Computed values

With r²SCAN+U, we obtain for the barium iron oxide Ba2Fe2O5 (Cmcm) an enthalpy of formation of -2.30 eV atom⁻¹.
Calculations on the sodium zinc oxide Na2ZnO2 (P21/c) with r²SCAN yield a mass density of 3.55 g/cm^3, an E_hull (compound itself excluded from the hull) of 23 meV atom⁻¹ and an E_coh per atom of 3.38 eV atom⁻¹.
With r²SCAN, we obtain for the rubidium calcium chloride RbCaCl3 (Pnma) a mass density of 2.56 g/cm^3, an E_hull (compound itself excluded from the hull) of -25 meV atom⁻¹ and an E_coh per atom of 3.93 eV atom⁻¹.
With r²SCAN linear response, Monte Carlo, we obtain for NaPbFe2O6 (Fm-3m) (transition: Curie) a linear-response Curie temperature T_C of 657 K.
With r²SCAN+rVV10 fit to orders, Monte Carlo, we obtain for CrVF6 (R-3) (transition: Curie) a Curie temperature from energy mapping of 46 K.
With r²SCAN, we obtain for the potassium sodium thallium oxide K4NaTlO4 (I222) a net spin moment of 0.00 μB/atom.
Calculations on the sodium yttrium bromide Na3YBr6 (P21/c) with r²SCAN yield a V/N of 29.6 Å³ per atom.
Calculations on PdI2Br (Fddd) with HSE yield a calculated bandgap energy of 0.51 eV.
Calculations on the Li-Lu-Pt-Al compound LiLuPtAl (F-43m) with r²SCAN yield a V/N of 17.0 Å³ per atom.
Calculations on the Mn-Rh-Ir compound MnRhIr (I4mm) with r²SCAN yield an E_hull (compound itself excluded from the hull) of 48 meV atom⁻¹ and a density of states at the Fermi level of 0.84 per eV per atom.
With r²SCAN, we obtain for modified pyrochlore RbFe2F6 a V/N of 14.5 Å³ per atom. Experiment gives it a volume of 14.78 Å³/atom (296 K, diffraction).
Calculations on the potassium palladium iodide K2PdI4 (P4/mmm) with GGA-PBEsol yield a net spin moment of 0.00 μB/atom.